Computed values

Task: estimate the DFT-PBEsol result for the (101̄0) surface of hexagonal TaW₂N₃ (tantalum tungsten nitride) (space group P6̄2m, No. 189) (film thickness 17.3 Å).
Answer: density of states within about 0.2 eV of the Fermi energy 0.476 states/eV per atom

Task: estimate the DFT-PBEsol result for the (100) surface of orthorhombic AgInBi intermetallic (space group Imm2, No. 44) (film thickness 4.8 Å).
Answer: ⟨d_NN⟩ 2.967 Å, film thickness measured between the outermost atomic centers 3.384 Å and smallest interatomic separation 2.689 Å

Task: estimate the DFT-PBEsol result for tetragonal Ta₂Si₃C₅ (space group I4̄m2, No. 119).
Answer: unit-cell parameter a 3.186 Å and lattice parameter c 23.36 Å

Q: What does PBE+D3(BJ) give for a two-dimensional structure of monoclinic HfSnSe₄ (hafnium tin selenide) (space group C2/m, No. 12) (1 monolayer)?
A: The work function Φ is 5.81 eV.

Task: estimate the DFT-PBE result for the (010) surface of monoclinic Ga₃AlP₂As₂ (space group Cm, No. 8) (film thickness 9.9 Å).
Answer: ⟨d_NN⟩ 2.391 Å, film thickness measured between the outermost atomic centers 8.608 Å and smallest interatomic separation 2.342 Å

Task: estimate the DFT-r2SCAN result for the (110) surface of TaVC2 (space group P4/mmm) (8.7 Å film).
Answer: work function Φ 3.80 eV

Task: estimate the DFT-r2SCAN result for a neutral Al-on-Y antisite in Y2Ni8GaAl (space group Cmmm) (36-atom cell, from the pure elements) (remark: doubtful: it includes the strain energy of another functional's geometry).
Answer: formation energy 1.68 eV

Q: What does DFT-PBE give for a neutral Si vacancy (next to 5 Si and 5 Ta) in Ta3Ge2Si4 (space group C2) (27-atom cell)?
A: The density of states within about 0.4 eV of the Fermi energy is 0.315 states/eV per atom.

Q: What does DFT-PBEsol give for In3AlO6 (space group R3)?
A: The K_0 is 178 GPa.

Task: estimate the DFT-PBEsol result for a neutral vacant cadmium site (Va(Cd)) (next to 2 Cd and 6 Pt) in orthorhombic Sr₂Pt₅Cd₅ intermetallic (space group Amm2, No. 38) (36 atoms/cell).
Answer: density of states within about 0.4 eV of the Fermi energy 0.405 states/eV per atom

Experimentally, undoped SrTiO3 (perovskite, Pm-3m) has a band gap of 3.25 eV (indirect).
Q: What does DFT-HSE06 give for barium substituting for strontium (Ba(Sr)) in cubic SrTiO₃ (sublattice concentration 1/8)?
A: The calculated max. energy gap near E_F is 3.281 eV and the calculated energy gap between occupied and unoccupied states is 3.281 eV.

Task: estimate the DFT (LDA) result for tetragonal Sr₂ZrTiO₆ (strontium zirconium titanium oxide) (space group P4/mmm, No. 123).
Answer: calculated E_gap 2.22 eV

Task: estimate the HSE06@PBE result for a neutral O vacancy (site 2 of 6) in InAlGa2O6 (space group Cm) (30-atom cell).
Answer: calculated max. energy gap near E_F 3.396 eV and calculated energy gap between occupied and unoccupied states 3.396 eV

Experiment gives GeSe (Pnma) a band gap of 1.0 eV (single crystal, optical absorption).
Q: What does HSE06@PBE give for α-GeSe?
A: The calculated E_gap is 1.20 eV.

Task: estimate the DFT-PBE result for copper substituting for nickel (Cu(Ni)) in cubic ScNi₂ intermetallic (space group Fd3̄m, No. 227) (x_Cu = 25%).
Answer: density of states within about 0.4 eV of the Fermi energy 0.694 states/eV per atom

Task: estimate the PET-OMat-S (machine-learned potential) result for a neutral vacant niobium site (Va(Nb)) in beta-Nb₂N (27-atom simulation cell, Nb-rich chemical potentials).
Answer: formation energy 2.31 eV